Calculated properties

GW (G0W0@PBE) predicts that Mg3ZnO4 (Pmmm) (+2% biaxial strain in the (100) plane) has a calculated band gap of 5.0 eV.
DFT-PBEsol predicts that PbO2 (lead(IV) oxide) (Pnma) has an average volume per atom of 13 Å³/atom. Experiment gives PbO2 (P42/mnm) a volume of 13.88 Å³/atom (diffraction).
DFT-PBEsol predicts that Co5MoPt6 (Immm) has a magnetic moment per atom of 0.7 Bohr magnetons per atom.
MACE-MPA-0 (machine-learned potential) gives Hf3Co2Ir2Si5 (Pmm2) a Hill shear modulus of 52.19 GPa, an aggregate Young's modulus Y (VRH) of 141.9 GPa, a ν_VRH of 0.359, a longitudinal sound speed in the polycrystalline material of 4.902 km s⁻¹, an isotropic aggregate VS of 2.296 km s⁻¹ and a θD from the mean sound velocity of 302.5 K.